| Crystal | Symmetry | Case | lab value | Functional | Mean atomic volume [A^3/atom] |
|---|---|---|---|---|---|
| AlSiSbN4 | R3 | - | - | r²SCAN | 16.7 |
| AgGaS$_2$ | P3m1 | +1.5% uniaxial strain along [11-20] | unstrained AgGaS2 (I-42d): volume = 21.30 Å³/atom (diffraction) | r²SCAN | 19.0 |
| PNS$_2$Cl$_6$ | Immm | - | - | HSE06+D3 | 24.9 |
| B$_2$Al$_4$P$_3$Sb$_3$ | P$\bar{4}$m2 | - | - | PBEsol | 20.9 |
| TiAl3-type TaPd$_3$ | - | +2.4% uniaxial strain along [100] | unstrained TaPd3 (I4/mmm): volume = 15.01 Å³/atom (diffraction) | EAM (force field) | 15.7 |
| Ge6SnSi3C6 | Pm | -1% biaxial strain in the (001) plane | - | PBEsol | 13.8 |
| NiPtCu$_6$ | P4/mmm | - | - | PBEsol | 11.7 |
| C$_8$H$_9$NSe | P$\bar{1}$ | - | - | rVV10 | 10.3 |
| FeNb2S6 | Cm | -0.8% uniaxial strain along [010] | - | r²SCAN+rVV10 | 18.3 |
| Nb$_4$Mo$_2$Co$_7$ | R3m | +3.6% biaxial strain in the (0001) plane | - | PBEsol | 13.5 |
| Mo3Rh4Co | Cmm2 | - | - | MACE-MPA-0 (machine-learned potential) | 14.4 |
| Sr$_6$TaO$_8$ | Fm$\bar{3}$m | -2% biaxial strain in the (001) plane | - | SevenNet-l3i5 (machine-learned potential) | 17.6 |